Calculated properties

## InBN₂ (R3m, no. 160)
PET-OMAD-S (machine-learned potential) results
mean atomic volume: 10.5 A^3/atom

## CoRu2Si6 (Immm)
LDA results
remark: doubtful: it includes the strain energy of another functional's geometry
E_form: -0.47 eV per atom

## Ga₃InN₄ (gallium indium nitride) (Amm2, no. 38)
PBEsol results
electron band mass: 0.10 m₀

## Sn2GeSi5 (P-42m)
SevenNet-0 (machine-learned potential) results
lowest Γ-point phonon frequency excluding acoustic modes (imaginary reported as negative): 88.61 1/cm

## C2Si (P3m1), -3.6% biaxial strain in the (0001) plane, other dimensions held
PBE results
lowest Γ-point phonon frequency excluding acoustic modes (imaginary reported as negative): 223.8 1/cm
average high-frequency dielectric constant: 6.964
mean long-wavelength refractive index: 2.639
optical anisotropy Δn (n_e − n_o): 0.025

## In₄GaAlP₆ (indium gallium aluminum phosphide) (Cm, no. 8), applied [001]–[010] shear of +3.38%
PBEsol results
elastic strain energy: 2.072 meV/atom
τ: 0.833 GPa

## MgZn₂Te₃ (magnesium zinc telluride) (Imm2, no. 44), under biaxial strain of +2% in the (001) plane
PBEsol results
hole conductivity effective mass (directional harmonic mean): 0.243 m₀
elastic strain energy: 3.757 meV/atom
half-trace of the in-plane stress tensor (compression negative): 0.995 GPa

## BaSnS₂ (barium tin sulfide) (P2₁/c, no. 14), under biaxial strain of +3% in the (010) plane
LDA results
mean atomic volume: 28.2 A^3/atom
experiment: unstrained BaSnS2 (P21/c): volume 28.57 Å³/atom (diffraction)

## HfZrGe₂O₈ (I4̄, no. 82), under biaxial strain of -2% in the (001) plane
PBE results
out-of-plane strain ε_⊥ for the (001) orientation: 1.843 %

## Ca₂Si₂AsP₂Cl₃ (Cm, no. 8)
MACE-MPA-0 (machine-learned potential) results
lowest Γ-point phonon frequency excluding acoustic modes (imaginary reported as negative): -117.5 1/cm

## ZrVF₆ (zirconium vanadium fluoride) (Fm3̄m, no. 225)
PBE results
G_VRH: 33.80 GPa
E_VRH: 88.73 GPa
elastic modulus C11: 209.8 GPa
elastic modulus C12: 13.37 GPa
elastic modulus C44: 13.31 GPa
maximum site-projected spin moment: 2.591 μB

## MgGdFe₄ intermetallic (F4̄3m, no. 216)
PET-OMat-S (machine-learned potential) results
remark: not the ground state
polycrystalline P-wave velocity: 4.029 km/s
v_t (polycrystal): 2.523 km/s
Debye temperature from elastic constants: 335.2 K

## In₂PCl (P6̄m2, no. 187), P = 8 GPa
LDA results
calculated band-gap energy: 0.00 eV

## Zr₃TiSe₈ (zirconium titanium selenide) (Amm2, no. 38)
PBEsol results
remark: doubtful: it relaxed to a cell whose proportions differ from the given one's by over 8%
E_form: -1.15 eV per atom

## Cr₂MoO₉ (chromium molybdenum oxide) (Cmmm, no. 65), constrained to the W₂MoO₉ lattice
PBE results
net spin moment: 0.04 μB per atom

## LiAgCo2O4 (P63/mmc)
PBE+U results
maximum site-projected spin moment: 0.000 μB

## MnFeNi₆ intermetallic (P4/mmm, no. 123), under biaxial strain of -0.75% in the (110) plane
PBEsol results
net spin moment: 1.19 μB per atom

## rutile VO₂, under biaxial strain of -2% in the (001) plane
PBEsol results
DOS within ~0.2 eV of E_F: 0.506 states/eV per atom
spin polarization near the Fermi level: 91.86 %
maximum site-projected spin moment: 1.025 μB
half-trace of the in-plane stress tensor (compression negative): -9.485 GPa

## MgCoO₂ (magnesium cobalt oxide) (R3m, no. 160)
LAK results
remark: not the ground state
net spin moment: 0.75 μB per atom

## TiRu3Al6 (Amm2)
r2SCAN+rVV10 results
DOS within ~0.2 eV of E_F: 0.343 states/eV per atom

## PtNiSi₄ (platinum nickel silicide) (R3̄m, no. 166), constrained to the CoNiSi₄ lattice
PBE results
DOS within ~0.2 eV of E_F: 0.287 states/eV per atom

## NaLi2H3 (P-3m1), -1% uniaxial strain along [11-20]
PBEsol results
average lateral strain: 0.135 %

## α-LiAlO2 (R-3m)
GW (G0W0 from PBE) results
calculated E_g (direct): 9.017 eV

## PdSe (P63/mmc), +2% uniaxial strain along [0001], other dimensions held
PBE results
mean Fermi velocity ⟨v_F⟩: 4.252 10⁵ m/s
elastic strain energy: 3.628 meV/atom
uniaxial stress (tension positive): 3.022 GPa